Calculated properties

BaTcCl6 (space group I-4); r2SCAN+rVV10; formation energy -1.81 eV/atom
K2Sn(OH)6 (space group R32); r2SCAN+rVV10; volume 10.6 Å³/atom [measured: K2Sn(OH)6 (R-3): volume = 10.55 Å³/atom (diffraction)]